Calculated properties

monoclinic Cd4S3Te (space group No. 8), -0.5% uniaxial deformation along [100] by HSE06 => computed lowest direct bandgap 1.309 eV, energy difference ΔE with respect to the unstrained lattice 0.103 meV per atom, σ (uniaxial, tension positive) -0.240 GPa
rhombohedral MgLu2SiO6 (space group No. 148) by PET-OMat-S (machine-learned potential) => bulk modulus K 139 GPa
YPb2 (space group P21/m) by HSE06 (remark: doubtful) => density of electronic states g(E) within roughly 0.4 eV on either side of the Fermi level 0.469 states/eV per atom
orthorhombic BeZn4Se3Te2 (space group No. 44), -1.5% uniaxial deformation along [010] by PBEsol (remark: without LO-TO splitting) => highest optical phonon frequency at Γ 488 1/cm
double perovskite Ba2ScSbO6, +2.25% (001) biaxial strain, out-of-plane dimension fixed by r²SCANh+SOC => computed lowest direct bandgap 4.771 eV [observed: unstrained Ba2ScSbO6 (Fm-3m): band gap = 4.2 eV (powder, diffuse reflectance)]
trigonal V2Fe (space group No. 164) by MACE-MPA-0 (machine-learned potential) (remark: without LO-TO splitting) => highest optical phonon frequency at Γ 275 1/cm
delafossite YCuO2 (space group R-3m), +1% uniaxial strain along [11-20] by PET-MAD-S 1.6+D3(BJ) (machine-learned potential) => volume per atom 15 Å^3/atom
stannite-type silver zinc tin sulfide by PBEsol => unit-cell parameter a 5.473 angstrom, c 11.88 angstrom, theoretical density 4.928 g cm⁻³, nearest-neighbor distance averaged over all atoms 2.392 angstrom [observed: a = 5.786, c = 10.829 Å (pirquitasite, stannite type); Ag2ZnSnS4 (pirquitasite, I-4): density = 4.822 g/cm³ (X-ray density, natural mineral)]
AgZn2Ga (space group R3m), +1.12% shear strain between [1-100] and [11-20] by optB86b-vdW => density of electronic states g(E) within roughly 0.2 eV on either side of the Fermi level 0.280 states/eV per atom, avg. Fermi velocity vF 9.916 10⁵ m/s
tetragonal TaAu3Zn2 (space group No. 123) by r2SCAN => theoretical density 15.42 g cm⁻³, nearest-neighbor distance averaged over all atoms 2.772 angstrom, unit-cell parameter a 2.962 angstrom, c 11.08 angstrom, average distance from the Au site to its first coordination shell 2.922 angstrom
trigonal Zn2Al2S2Se3 (space group No. 164) by rVV10 => bulk modulus K 43 GPa
Rb3K2I5 (space group Immm) by PBEsol => enthalpy of formation -1.6 eV atom⁻¹
tetragonal Ta4NbW5 (space group No. 123) by PBEsol => density of electronic states g(E) within roughly 0.2 eV on either side of the Fermi level 0.678 states/eV per atom, shear modulus (VRH average) 80.89 GPa, Hill-averaged Young's modulus 220.0 GPa, elastic stiffness c11 385.1 GPa, elastic stiffness c12 195.8 GPa, elastic stiffness c13 201.2 GPa
rhombohedral MgCN2 (magnesium cyanamide) (space group No. 166), at 8 GPa by PBEsol => lowest zone-centre optic mode frequency (negative when imaginary) 283.9 1/cm
triclinic Mg2SiGePSb3 (space group No. 1) by r²SCAN+D3(BJ) => hole eff. mass (directional harmonic avg.) 0.221 m_e, highest Γ-point phonon frequency of the simulation cell 435.1 1/cm, mixing energy relative to Mg2Si2PSb3 and Mg2Ge2PSb3 in the C2 structure -0.727 meV per atom
monoclinic CaFeS2O8 (space group No. 12) by PBEsol => net magnetic moment μ 0.3 μ_B/atom
rhombohedral CsClF6 (space group No. 166), -1% uniaxial deformation along [11-20] by r2SCAN => theoretical density 3.282 g cm⁻³, nearest-neighbor distance averaged over all atoms 1.974 angstrom, shortest center-to-vertex distance in the Cl coordination polyhedron 1.795 angstrom, maximum first-shell Cl–neighbour separation r_max 1.798 angstrom
cubic MgCaAuAg (space group No. 216) by PBEsol => elastic Debye temperature θD 180.1 K
trigonal CdO (cadmium oxide) (space group No. 154), same cell size and shape as HgO by HSE06+D3(BJ) (remark: doubtful) => computed band gap 0.3 eV [observed: unstrained CdO (Fm-3m): optical gap = 2.5 eV (direct)]
tetragonal CaLiAs (space group No. 139) by PET-OMAD-S (machine-learned potential) => lowest zone-centre optic mode frequency (negative when imaginary) 81.68 1/cm
monoclinic Ca2HfZrSbP3 (space group No. 6), at 1 GPa by r2SCAN (remark: without LO-TO splitting) => highest optical phonon frequency at Γ 320 1/cm
BaHfP2O8 (space group P-3m1) by r²SCAN+D3(BJ)-ATM => effective mass of electrons 0.74 m_e
monoclinic Cu2BeSiS3Se (space group No. 8) by GW (G0W0@PBEsol) => computed band gap 2.2 eV
trigonal Al3N2P (space group No. 156) by HISS (remark: without LO-TO splitting) => highest optical phonon frequency at Γ 841 1/cm
CaMgPO4F (space group C2/c), +1.12% shear strain between [100] and [010] by PBEsol => static relative permittivity 13
monoclinic In2AlGaTe4 (space group No. 8) by HSE06 => computed band gap 0.9 eV
hexagonal HgScAu2Si2 (space group No. 187), ε_biax = +3% in the (0001) plane by HSE06 => density of electronic states g(E) within roughly 0.2 eV on either side of the Fermi level 0.264 states/eV per atom, energy difference ΔE with respect to the unstrained lattice 18.14 meV per atom, mean in-plane stress (negative in compression) 4.718 GPa
cubic VIrSb (space group No. 216), at 2.5 GPa by r2SCAN => lowest zone-centre optic mode frequency (negative when imaginary) 198.4 1/cm
rhombohedral Ca2PI (space group No. 166) by PBEsol => elastic stiffness c33 57.17 GPa, elastic stiffness c44 20.98 GPa, ν_VRH 0.239, longitudinal sound speed in the polycrystalline material 4.427 km s⁻¹, speed of sound (shear waves, polycrystal) 2.592 km s⁻¹, elastic Debye temperature θD 280.0 K
monoclinic MgPbCdSnTe4 (space group No. 10) by HSE06 => computed band gap 0.0 eV
YNi3Ag2 (space group P6/mmm) by PBEsol+DMFT => long-time d-shell moment in the paramagnet (maximum over sites) 0.173 Bohr magnetons, largest unscreened (instantaneous) d-shell local moment 1.002 Bohr magnetons, quasiparticle mass enhancement 1/Z 1.739
monoclinic Zr2SSe2Te (space group No. 8) by HSE06+D3(BJ) => enthalpy of formation -1.5 eV atom⁻¹